Computed values

At the SG4 level, tetragonal RuTa (+1.5% strain along [001], no Poisson relaxation) shows a density of states within about 0.2 eV of the Fermi level of 0.993 states/eV per atom, a mean Fermi velocity of 4.932 10⁵ m/s, an energy relative to the unstrained cell of 3.444 meV/atom and a uniaxial stress, positive in tension of 5.277 GPa. At the DFT (r2SCAN) level, NiAu6Nb (P4/mmm) shows a density of 16.49 g/cm³, a mean distance to the nearest neighbour of 2.843 Å and a mean distance from the Nb site to its 12 nearest neighbours of 2.901 Å. At the DFT (PBEsol) level, GaV2S4 (I4_1/amd) (+2% strain along [110], no Poisson relaxation) shows a magnetic moment of 0.0 μB per atom. At the SCAN+rVV10 level, C2H6Mg (P2_1/c) (at the lattice parameters of C2H6Zn) shows a calculated smallest direct gap of 3.135 eV. At the DFT (PBEsol) level, Co4AuSn5 (P4/mmm) shows a volume of 16 Å³ per atom. According to DFT (PBEsol), Ti2Mo8AlNi (P-1) (remark: without LO-TO splitting) has a highest zone-center phonon of 347 cm⁻¹. At the MGGAC level, C5H6N2O5 (P-1) (remark: doubtful) shows an electron effective mass of 6.08 electron masses. At the PET-OMat-S (machine-learned potential) level, In3Sb2As (I4/mmm) (+1.6% uniaxial strain along [110], other dimensions held) shows an energy relative to the unstrained cell of 2.039 meV/atom and a uniaxial stress, positive in tension of 1.442 GPa. According to DFT (r2SCAN), BiInCdTe (R3m) has a volume of 37 Å³ per atom. When C3H5N3O8 (Cmc21) at ambient pressure is measured, the volume is 10.48 Å³/atom (293 K, diffraction). According to r2SCAN+D4, C3H5N3O8 (Cmc21) (at 8 GPa) has a volume of 8 Å³ per atom. Experimentally, YP (Fm-3m) has a band gap of 1.0 eV. At the hybrid DFT (HSE06) level, rock salt YP (Fm-3m) shows a calculated band gap of 0.0 eV. According to r2SCAN+D3(BJ), In3Se4 (R-3m) has a formation energy of -0.7 eV per atom. At the r2SCAN+rVV10 level, PtSn2Te6 (P-3m1) shows a bulk modulus of 34 GPa. At the vdW-DF-C09 level, Zr3SrBa2O9 (Cmm2) (remark: doubtful) shows a formation energy of -3.6 eV per atom. At the MACE-MPA-0 (machine-learned potential) level, CoAgCu3 (R3m) (remark: without LO-TO splitting) shows a highest zone-center phonon of 225 cm⁻¹. At the DFT (r2SCAN) level, CuPt4CoRu2 (P4/mmm) (-1.5% biaxial strain parallel to (001), zero out-of-plane strain) (remark: doubtful) shows an orbital moment of the most magnetic element of 0.073 μB, an energy relative to the unstrained cell of 10.07 meV/atom and a mean in-plane stress, positive in tension of -7.831 GPa. At the DFT (r2SCAN) level, AuLiRb2H6 (I4/mmm) (+1% strain along [100], no Poisson relaxation) (remark: doubtful) shows a hole mass (harmonic mean over directions) of 0.886 m_e. According to r2SCAN-L, CaGe2P2 (R-3m) (+1.6% biaxial strain in the (0001) plane, other dimensions held) has a density of states within about 0.2 eV of the Fermi level of 0.054 states/eV per atom. At the WC level, Co7Fe (Fm-3m) (under biaxial strain of +2% in the (001) plane) shows a density of states within about 0.2 eV of the Fermi level of 1.088 states/eV per atom, a spin polarisation near the Fermi level of -68.92 %, a largest spin moment on one atom of 2.510 μB, a magnetocrystalline anisotropy (positive for an easy axis) of 0.013 meV/atom, a magnetocrystalline anisotropy per volume (positive for an easy axis) of 0.193 MJ/m³ and an orbital moment of the most magnetic element of 0.068 μB. According to HSE12s, BeNaAgSiSe4 (I-4) (I-4 order with 33% unlike pairs) (remark: doubtful: it includes the strain energy of another functional's geometry) has an energy relative to the I-4 order with 100% unlike pairs of 93.49 meV/atom. At the DFT (PBEsol) level, TlC4O2F2 (P-1) (+1.5% strain along [010], no Poisson relaxation) shows an electron effective mass of 1.45 electron masses. In experiments on unstrained ZnS (phase not stated), the hole mass is 0.59 m_e. According to DFT (r2SCAN), 8H-ZnS (P63mc) (-1.2% biaxial strain in the (11-20) plane) has a hole mass (harmonic mean over directions) of 0.452 m_e, an energy relative to the unstrained cell of 2.655 meV/atom and a mean in-plane stress, positive in tension of -1.708 GPa. At the DFT (PBEsol) level, In4Au5Ni (C2/m) shows a volume of 20 Å³ per atom. At the DFT (PBEsol) level, GaInNa2S4 (Amm2) (remark: doubtful) shows a hole mass (harmonic mean over directions) of 1.577 m_e. At the DFT (r2SCAN) level, AlCuTi2 (P2_1/m) (-2.4% [100] uniaxial strain) shows a density of states within about 0.2 eV of the Fermi level of 0.685 states/eV per atom, an energy relative to the unstrained cell of 3.755 meV/atom and a uniaxial stress, positive in tension of -3.122 GPa. At the r2SCAN+rVV10 level, SnPbO2 (Pmmn) (at the lattice parameters of BaSnO2) shows a median energy of the optical transitions of 4.537 eV. According to DFT (r2SCAN), ordered In0.8Ga0.2As (I-4) has a volume of 27 Å³ per atom. According to DFT (LDA), AuNaRb2H6 (I4/mmm) (remark: doubtful: it includes the strain energy of another functional's geometry) has a formation energy of -0.2 eV per atom. According to rev-vdW-DF2, Bi2MgTe4 (R-3m) has an elastic constant C33 of 44.31 GPa, an elastic constant C44 of 24.30 GPa, a Poisson's ratio (Hill average) of 0.258 and a hole mass (harmonic mean over directions) of 0.224 m_e. At the HSE06+D3 level, C4H12Br4FeAs (F-43m) (+1.5% shear strain between [001] and [110]) shows a largest spin moment on one atom of 3.949 μB, an energy relative to the unstrained cell of 0.047 meV/atom and a shear stress of 0.055 GPa. According to TM, SnCuAs (R-3m) (remark: doubtful: it includes the strain energy of another functional's geometry) has a formation energy of 0.1 eV per atom. According to BEEF-vdW, OsCoBa2O6 (I4/mmm) (at the lattice parameters of Sr2CoOsO6) has a magnetic moment of 0.4 μB per atom.